First-principles data

According to DFT (r2SCAN), a dilute P solute in ScC (space group Pnma) has a ΔH$_{sol}$(P on C site) of -0.89 eV, a solution energy of P on the C site at saturation of 1.75 eV and a misfit volume of substitutional phosphorus on the carbon sublattice of 10.7 Å^3.
According to DFT (r2SCAN), Sn$_2$Te$_3$ (space group Pnma) has a V/N of 34.2 Å³ per atom.
According to DFT (r2SCAN), the (110) surface of ZnGa2Ge3Te2 (space group C2) has a specific surface energy of 0.57 J m⁻².
At the r2SCAN+rVV10 level, Ag2PbHgSeS3 (space group Cm) shows a magnetization M of 0.00 Bohr magnetons per atom.
At the DFT (r2SCAN) level, the (001) surface of HfZr5C4 (space group C2/m) shows a vacuum work function of 3.14 eV.
At the DFT (r2SCAN) level, Se$_{i}$ in scrutinyite (PbO$_2$) (remark: with the framework broken) shows a single-atom selenium binding energy in the host of -0.06 eV.
According to r2SCAN+rVV10, CoHg$_8$As$_7$P$_8$ (space group P1) has a V/N of 23.2 Å³ per atom.
According to DFT (r2SCAN), interstitial H in Ti5O2 (space group C2/c) has a single-atom hydrogen binding energy in the host of 0.53 eV, a lattice volume expansion due to a single hydrogen interstitial of 0.7 Å^3 and a change in total cell magnetisation on addition of one hydrogen atom of 0.00 μB.
According to DFT (r2SCAN), a (10$\bar{1}$)-oriented surface of Hf$_7$MoO$_{16}$ (space group P1) (remark: may be polar) has a specific surface energy of 1.41 J m⁻².
According to DFT (PBEsol), Ti$_4$Zn$_2$O (space group C2/m) has a magnetization M of 0.00 Bohr magnetons per atom.
At the hybrid DFT (HSE06) level, ReSb$_7$Te$_{16}$F$_{48}$ (space group P1) shows a computed bandgap of 1.15 eV.
According to DFT (r2SCAN), perovskite BaZrS3 (space group Pnma) has an elastic shear modulus of 36 GPa and an elastic modulus of 94 GPa. In the lab, it shows a Young's modulus of 84.2 GPa (single crystal, nanoindentation).
According to r2SCAN+rVV10, Ca$_2$Cu$_2$HfS$_5$ (space group C2/m) has an E$_f$ of -1.61 eV/atom.
According to DFT (r2SCAN), La$_3$Se$_4$ (space group I$\bar{4}$3d) has a bulk modulus of 68 GPa.
According to DFT (r2SCAN), GaRuO$_4$ (space group P2/c) has a magnetization M of 0.00 Bohr magnetons per atom.
At the DFT (r2SCAN) level, a (100)-oriented surface of Ca$_8$Mg$_8$SbO$_4$(AsO$_4$)$_7$F$_8$ (space group C2) (remark: perhaps lowered by a distortion) shows a specific surface energy of 1.11 J m⁻².